Hf3N7Ti2Zr2 (C2/m, monoclinic) | r2SCAN | density of states within about 0.4 eV of the Fermi level 0.387 states/eV per atom | shear modulus (Hill average) 168.1 GPa | Young's modulus (Hill average) 418.0 GPa | Poisson's ratio (Hill average) 0.244
CaCo2As2 (I4/mmm) | LDA | density of states within about 0.4 eV of the Fermi level 0.744 states/eV per atom | spin polarisation near the Fermi level -4.97 % | largest spin moment on one atom 0.587 μB; vs observed: ordered moment = 0.37 μB (for Co, 10 K, saturation magnetisation)
AlCuY (P-62m, hexagonal), neutral vacant copper site (next to 6 Al and 3 Y), 27-atom cell | HSE03 | density of states within about 0.4 eV of the Fermi level 0.489 states/eV per atom
MoNb2Se2Te4 (P3m1, trigonal) | optB88-vdW | density of states within about 0.4 eV of the Fermi level 0.640 states/eV per atom